* SnPbCd₈Se₂Te₈ (Cmmm): PET-MAD-S 1.6 (machine-learned potential) volume 28.2 Å³ per atom
* HfCuGe₂ (P4/nmm): PET-OMat-S (machine-learned potential) volume 16.4 Å³ per atom
* ZrPtSi (Pnma): r2SCAN volume 16.4 Å³ per atom [measured: volume = 16.17 Å³/atom (295 K, diffraction)]
* ZrRhPdAl (I4̄m2): r2SCAN volume 16.0 Å³ per atom
* SnGe₄C (Cm): PET-OMAD-S (machine-learned potential) volume 20.1 Å³ per atom
* Ti₂PtSiGe (Pmc2₁): PET-MAD-S 1.6 (machine-learned potential) volume 15.3 Å³ per atom
* Pt₄Pd₅Ge₄ (I4/m): r2SCAN volume 15.3 Å³ per atom
* ScTiCo4Ga6 (Amm2): r2SCAN volume 14.2 Å³ per atom
* CaCdV₂O₇ (C2): r²SCAN+D3(BJ) volume 14.2 Å³ per atom
* BN (Fmm2): GFN1-xTB (tight binding) volume 9.3 Å³ per atom [measured: BN (F-43m): volume = 5.91 Å³/atom (diffraction)]
* ScAgO₂ (P6₃/mmc): r2SCAN volume 13.9 Å³ per atom
* Zr₂VCo₂Cu (C2/m): HSE06 volume 14.4 Å³ per atom
* Sr₃Zr₂PbO₉ (P3̄m1): SCAN volume 14.6 Å³ per atom
* V₄CrMn (P4/mmm): r²SCAN+rVV10 volume 12.2 Å³ per atom
* YNi₃Si₂ (P6/mmm): PET-OMat-S (machine-learned potential) volume 13.9 Å³ per atom
* scheelite-type CaMoO4 (I41/a): PBEsol volume 12.7 Å³ per atom [measured: volume = 12.98 Å³/atom (diffraction)]
* HgTl (Pm3̄m): r²SCAN+SOC volume 27.5 Å³ per atom [measured: volume = 25.64 Å³/atom (diffraction)]
* Zn₃Sn₂SiO₉ (C2): HSE06 volume 15.6 Å³ per atom
* NbIr₃ (R3̄m): OFR2 volume 14.7 Å³ per atom [measured: NbIr3 (Pm-3m): volume = 14.75 Å³/atom (diffraction)]
* Mn₂CoS₆ (C2/m): rVV10 volume 17.7 Å³ per atom
* Mg₂Cu (Fddd): PBEsol volume 17.6 Å³ per atom [measured: volume = 18.22 Å³/atom (diffraction)]
* PbSn₃Te₄ (Cmmm): PBEsol volume 31.7 Å³ per atom
* L10 VRh: r2SCAN volume 13.4 Å³ per atom [measured: volume = 13.58 Å³/atom (diffraction)]
* Au₄In₄TeSe₇ (Pm): MACE-MPA-0+D3(BJ) (machine-learned potential) volume 28.8 Å³ per atom